1. C49 TiSi2 (Cmcm): OFR2 average volume per atom 14.1 Å3/atom [measured: TiSi2 (Fddd): volume = 14.14 Å³/atom (diffraction)]
2. ZrTiSi2 (Amm2, orthorhombic): PBEsol relative total energy (Pmn21 phase taken as zero) 22.81 meV per atom, νH 0.243, polycrystalline longitudinal elastic wave velocity vl 7.384 km/s, transverse wave speed cT in a polycrystalline solid 4.301 km/s, Debye temperature from elastic constants 563.9 K
3. C54 titanium digermanide, -2% biaxial strain parallel to (100): HSE06 (remark: without LO-TO splitting) maximum zone-center phonon frequency (no LO-TO splitting) 353 cm^-1
4. Y2ScInN4 (Cmmm), -1% uniaxial strain along [010]: optB88-vdW strain energy Es 1.075 meV per atom, uniaxial normal stress (compression negative) -2.447 GPa
5. LuSc2Co3C6 (C2, monoclinic): LDA (remark: doubtful: it includes the strain energy of another functional's geometry) mixing enthalpy with respect to Amm2 ScCoC2 and Amm2 LuCoC2 6.980 meV per atom
6. ScPdCdZn (F-43m, cubic): HSE06 heat of formation -0.52 eV atom⁻¹
7. InGa4As5 (Imm2, orthorhombic): PET-OMat-S (machine-learned potential) average volume per atom 24.9 Å3/atom
8. cobalt aluminide (P2_13, cubic): TM (remark: doubtful: it includes the strain energy of another functional's geometry) heat of formation -0.41 eV atom⁻¹ [measured: CoAl (Pm-3m): formation enthalpy = -108 kJ/mol]
9. In3AlP4 (Pmm2, orthorhombic): LMBJ computed band gap Eg 1.97 eV [measured: In3AlP4 (alloy, P63mc): band gap = 2.05 eV (nanostructure, 300 K, cathodoluminescence)]
10. InB4N3P2 (Cm, monoclinic): r2SCAN heat of formation -0.33 eV atom⁻¹
11. SrAl2Te4 (I422, tetragonal): LDA heat of formation -0.83 eV atom⁻¹
12. zinc-blende magnesium selenide (F-43m, cubic), -1.2% biaxial strain parallel to (111): r2SCAN lattice parameter a 5.910 Å, calculated density 3.325 g cm⁻³, average nearest-neighbor distance 2.556 Å, minimum first-shell distance around Mg 2.556 Å, longest Mg–X distance (X = first-shell neighbor) 2.568 Å, ε⊥ (normal to the (111) plane) 0.920 % [measured: unstrained MgSe (cubic): density = 4.2 g/cm³]
13. YTl2BiS4 (P2/m, monoclinic): SevenNet-0 (machine-learned potential) heat of formation -0.96 eV atom⁻¹
14. Ru2O2IBr3 (P1, triclinic), in the unit cell of Nb2O2IBr3: HSE06 density of states N(E) averaged over approximately EF ± 0.2 eV 0.357 states/eV per atom
15. MgGa4O7 (C2/c, monoclinic), 1.5 GPa: TASK computed band gap Eg 4.69 eV
16. IrAl4 (R-3m, rhombohedral): HSE06 (remark: without LO-TO splitting) maximum zone-center phonon frequency (no LO-TO splitting) 390 cm^-1
17. Mo5CuAl2 (P-4m2, tetragonal): LDA density of states N(E) averaged over approximately EF ± 0.2 eV 0.649 states/eV per atom
18. MgPt2Ni (Cmmm), +6.75% shear strain between [010] and [100]: r2SCAN+rVV10 density of states N(E) averaged over approximately EF ± 0.2 eV 0.626 states/eV per atom, ⟨vF⟩ 4.554 10⁵ m/s, spin polarization near the Fermi level -44.84 %, largest local spin magnetic moment μ_spin 0.842 μB, strain energy Es 22.72 meV per atom, shearing stress 7.635 GPa
19. KHO (P21): PBEsol average ε∞ 2.565, zero-frequency electronic refractive index (directional average) 1.602 [measured: KHO (P21/m): refractive index = 1.486 (at 589 nm, least principal value)]
20. MgS (R3m): r2SCAN static dielectric constant 6.3 [measured: MgS (rock salt, Fm-3m): static permittivity = 11]
21. Hg4SSe3 (Cm, monoclinic): PBEsol lowest Γ-point phonon frequency excluding acoustic modes (imaginary reported as negative) 19.04 cm^-1
22. alpha-mercury sulfide, +1.6% biaxial strain parallel to (11-20): HSE06+D3(BJ) average volume per atom 23.5 Å3/atom [measured: unstrained HgS (P3221): volume = 23.55 Å³/atom (diffraction)]
23. MgCd4Te5 (I-4m2, tetragonal): r2SCAN lattice parameter a 4.629 Å, unit-cell edge length c 32.62 Å, calculated density 5.283 g cm⁻³, average nearest-neighbor distance 2.827 Å
24. Ag2Zn2TeO6 (C2/m, monoclinic), 4 GPa: HSE06 computed band gap Eg 2.07 eV
25. Cs2HgIBr3 (Immm, orthorhombic): HSE06 computed band gap Eg 1.37 eV
26. Be2HgZn3Te6 (P3m1, trigonal): MACE-MPA-0 (machine-learned potential) lowest Γ-point phonon frequency excluding acoustic modes (imaginary reported as negative) 19.71 cm^-1
27. TiVCr4 (F-43m): r2SCAN density of states N(E) averaged over approximately EF ± 0.2 eV 0.634 states/eV per atom
28. Mg3ZnO4 (Imm2, orthorhombic): PET-OMat-S (machine-learned potential) average volume per atom 11.5 Å3/atom
29. V2MoCu (Fm-3m): vdW-DF2 average volume per atom 14.7 Å3/atom
30. CdB2GeO6 (R-3, rhombohedral): HSE06+BSE n_BSE(589 nm) 1.926
31. Co3PtSi8 (Pm-3m): PBEsol density of states N(E) averaged over approximately EF ± 0.4 eV 0.316 states/eV per atom, highest Γ-point phonon frequency of the simulation cell 456.0 cm^-1
32. TaNbO2Br4I2 (Cm, monoclinic), +0.8% strain applied along the [001] axis: r2SCAN+D3(BJ) average volume per atom 28.2 Å3/atom